DFT results

Q: What does DFT (PBEsol) give for CuPt-ordered InGaP2 [R3m] (remark: without LO-TO splitting)?
A: The ω_max(Γ) is 351 cm-1.
As measured, InGaP2 (alloy, F-43m) has a highest zone-centre phonon of 372 cm⁻¹ (infrared transmission).

Task: estimate the DFT (PBE) result for tetragonal perovskite barium titanate (biaxially strained by +1.5% in the (001) plane).
Answer: E_strain 4.168 meV atom⁻¹ and direction-averaged in-plane stress σ_ip (positive for tension) 3.380 GPa

Q: What does RPBE give for SrLaInO4 [I4mm]?
A: The harmonic average of the effective mass of holes over crystal directions is 0.781 m₀.

Task: estimate the DFT (PBE) result for GeSi7 [Cmm2] (at 1.5 GPa) (remark: without LO-TO splitting).
Answer: ω_max(Γ) 524 cm-1

Task: estimate the DFT (PBEsol) result for monoclinic AsGa₂P [Cm, monoclinic].
Answer: unit-cell edge length a 14.56 Å, cell length b 3.912 Å, unit cell dimension c 9.353 Å, density 4.771 g/cm³, average nearest-neighbour interatomic distance 2.379 Å and β angle of the conventional unit cell 105.9 degrees

Task: estimate the PBEsol+D3 result for trigonal AuKO₆Se [P312, trigonal] (remark: doubtful).
Answer: CBM effective mass 3.47 m₀

Q: What does MACE-MPA-0 (machine-learned potential) give for inverse spinel magnesium gallate [Imma, orthorhombic] (under uniaxial strain of -1.6% in the [010] direction)?
A: The atomic volume is 10.4 Å^3/atom.

Q: What does RPBE give for hexagonal molybdenum monocarbide [P6₃/mmc, hexagonal] (remark: doubtful)?
A: The Fermi velocity averaged over the Fermi surface is 3.531 10⁵ m/s.

Q: What does PET-MAD-S 1.6+D3(BJ) (machine-learned potential) give for monoclinic AlB₂N₂P [Cm, monoclinic] (under uniaxial strain of -1% in the [001] direction)?
A: The lowest Γ-point phonon frequency excluding acoustic modes (imaginary reported as negative) is 184.5 cm-1.

Task: estimate the PET-OMat-S (machine-learned potential) result for tetragonal Al₂Ru [I4/mmm, tetragonal] (at a pressure of 5 GPa) (remark: without LO-TO splitting).
Answer: ω_max(Γ) 450 cm-1

Q: What does GFN1-xTB (tight binding) give for rhombohedral AsIn₄P₃ [R3m, rhombohedral] (biaxially strained by +2% in the (0001) plane)?
A: The E_strain is 7.188 meV atom⁻¹ and the direction-averaged in-plane stress σ_ip (positive for tension) is 2.121 GPa.

Q: What does DFT (PBE) give for cubic Ba₂O₆SnTi [Fm-3m, cubic] (biaxially strained by +2% in the (001) plane)?
A: The density is 6.307 g/cm³, the average nearest-neighbour interatomic distance is 2.195 Å, the minimum distance from Ti to its nearest neighbors is 1.966 Å, the longest Ti–neighbour distance in the first coordination sphere is 2.038 Å and the strain along the (001) plane normal is -1.294 %.

Q: What does HSE06@PBE give for CdZnTe2 [P3m1] (-1% uniaxial strain along [11-20])?
A: The calculated electronic band gap is 1.32 eV.

Task: estimate the DFT (r2SCAN) result for monoclinic GePt₂Ru₂Si₃ [Pm, monoclinic] (biaxially strained by -3% in the (001) plane).
Answer: E_strain 29.09 meV atom⁻¹ and direction-averaged in-plane stress σ_ip (positive for tension) -11.06 GPa

Q: What does DFT (PBEsol) give for cubic zirconia [Fm-3m, cubic]?
A: The formation energy from the elements is -3.49 eV atom⁻¹.
Measurements on ZrO2 (phase not stated) find a formation enthalpy of -1097.5 kJ/mol, or -3.7915 eV/atom (single crystal, 298.15 K, combustion calorimetry).

Task: estimate the MACE-MPA-0 (machine-learned potential) result for monoclinic AlInO₃ [C2/m, monoclinic] (remark: without LO-TO splitting).
Answer: ω_max(Γ) 741 cm-1

Q: What does r2SCAN+rVV10 give for cubic Al₄FeHgO₈ [F-43m, cubic]?
A: The calculated electronic band gap is 0.00 eV.

Task: estimate the PBEsol+D3 result for gallium antimonide.
Answer: bulk modulus B 51 GPa
Experimentally, it has a bulk modulus of 56.3 GPa (zincblende).

Task: estimate the PET-OMat-S (machine-learned potential) result for Ru2GeSi [P21] (+1.5% uniaxial strain along [010]) (remark: without LO-TO splitting).
Answer: ω_max(Γ) 407 cm-1

Task: estimate the DFT-LDA result for a 2D sheet of MoPtSe₃Te (remark: doubtful).
Answer: electron affinity 5.40 eV

Q: What does mBJ give for tetragonal O₆PbSnSr₂ [I4/m, tetragonal] (remark: doubtful)?
A: The harmonic average of the effective mass of holes over crystal directions is 1.148 m₀.

Task: estimate the DFT (PBEsol) result for orthorhombic HgMgTe₃Zn [Imm2, orthorhombic] (under uniaxial strain of -1% in the [010] direction).
Answer: harmonic average of the effective mass of holes over crystal directions 0.173 m₀, E_strain 0.485 meV atom⁻¹ and σ (uniaxial, tension positive) -0.455 GPa

Task: estimate the MACE-MPA-0 (machine-learned potential) result for orthorhombic AlGaNP [Pmc2₁, orthorhombic].
Answer: atomic volume 15.4 Å^3/atom

Task: estimate the vdW-DF-cx result for SnGe3O8 [Immm].
Answer: CBM effective mass 0.17 m₀